DFT results

Task: estimate the r2SCAN result for MoTcP2 in Pmn21.
Answer: density 7.56 g/cm³, energy above competing phases 80 meV/atom, cohesive energy 5.25 eV/atom and states at Fermi level 0.75 per eV per atom

Q: What does r2SCAN give for Gd2MoO5 in P4/m?
A: The volume is 14 Å³ per atom.

Q: What does r2SCAN give for Zr5NiPb3 in P63/mcm?
A: The net moment is 0.0 μB per atom.

Q: What does HSEsol give for Ba2Sb2Te5 in P212121?
A: The computed band gap is 1.0 eV.

Q: What does r2SCAN give for CrVN in P4/nmm?
A: The density is 6.50 g/cm³, the energy above competing phases is 72 meV/atom, the cohesive energy is 5.15 eV/atom and the states at Fermi level is 0.72 per eV per atom.

Task: estimate the revTPSS result for Y4RhPt6Ge6 in Im-3m.
Answer: density 11.52 g/cm³ and states at Fermi level 0.38 per eV per atom

Q: What does r2SCAN give for ScRh3O6 in Pca21?
A: The density is 7.03 g/cm³, the energy above competing phases is 28 meV/atom and the cohesive energy is 5.35 eV/atom.

Task: estimate the r2SCAN result for the (0 1 0) surface of VRu3Si2 in Cmcm.
Answer: surface energy 1.9 J/m²

Task: estimate the r2SCAN+rVV10 result for Bi2PtO6 in P42/mnm.
Answer: net moment 0.0 μB per atom

Q: What does HSE06 fit to orders give for Zn7Fe2O10 in R3m (transition: Néel)?
A: The Curie-Weiss temperature by the fit to orders in HSE06 is -705 K.

Q: What does r2SCAN with spin-orbit coupling in second variation give for FeIr in P-6m2?
A: The orbital moment of the most magnetic atom in r2SCAN is 0.113 μB.

Q: What does r2SCAN give for Cu2PtRuO5 in Cmmm?
A: The energy of formation is -0.8 eV per atom.

Task: estimate the HSE06 result for Mn11As4Te5 in Cmme.
Answer: computed band gap 1.6 eV

Q: What does r2SCAN+rVV10 give for ZrSe4 in P21?
A: The energy of formation is -1.0 eV per atom.

When AlO(OH) (Pmn21) is measured, the volume is 7.05 Å³/atom (diffraction).
Q: What does HSE06 give for aluminum oxide hydroxide (AlO(OH)) in Pmn21?
A: The volume is 7 Å³ per atom.

Q: What does r2SCAN give for the (10-17) surface of ilmenite-type CuVO3 in R-3?
A: The surface energy is 0.6 J/m².

Task: estimate the r2SCAN result for WNF in Pbam.
Answer: volume 13 Å³ per atom

Q: What does r2SCAN give for YMn2Co in P2/c?
A: The volume is 17 Å³ per atom.

Task: estimate the r2SCAN result for Mg2CrTiN4 in C2/m.
Answer: shear modulus 159 GPa and Young's modulus 381 GPa

Q: What does r2SCAN give for In2C in P-3?
A: The energy of formation is 0.0 eV per atom.

Task: estimate the r2SCAN+rVV10 result for the (0001) surface of BiGeTe3 in R3m.
Answer: surface energy 0.2 J/m²

Q: What does r2SCAN give for CrGe2 in P4/mmm?
A: The volume is 16 Å³ per atom.

Task: estimate the r2SCAN+U result for Cu3CdO4 in Pm-3n.
Answer: net moment 0.0 μB per atom

Task: estimate the r2SCAN result for Be2InSi2N5 in P21.
Answer: density 4.53 g/cm³, energy above competing phases 71 meV/atom and cohesive energy 5.40 eV/atom

Q: What does GW (G0W0 from HSE06) give for Si3O6Br in C2/m (start: HSE06)?
A: The computed band gap is 5.8 eV.

Q: What does r2SCAN give for Mg2BeO3 in Cmc21?
A: The computed least direct gap is 4.81 eV.

Task: estimate the r2SCAN+rVV10 result for NbNF2 in Pnma.
Answer: density 4.68 g/cm³, energy above competing phases 76 meV/atom and cohesive energy 5.73 eV/atom

Task: estimate the r2SCAN result for YNbCo in P-62m.
Answer: density 7.01 g/cm³, energy above competing phases 147 meV/atom, cohesive energy 5.03 eV/atom and states at Fermi level 0.59 per eV per atom

Task: estimate the r2SCAN result for Sr3LaWN5 in P21/m.
Answer: energy of formation -1.0 eV per atom

Task: estimate the revTPSS result for ScNiCuGa in F-43m.
Answer: net moment 0.0 μB per atom

Experiment gives SnS (Pnma) a volume of 24.19 Å³/atom (diffraction).
Task: estimate the r2SCAN+rVV10 result for α-stannous sulfide in Pnma.
Answer: volume 25 Å³ per atom

Q: What does r2SCAN+U give for LiCrHP2O7 in P-1?
A: The energy of formation is -2.3 eV per atom.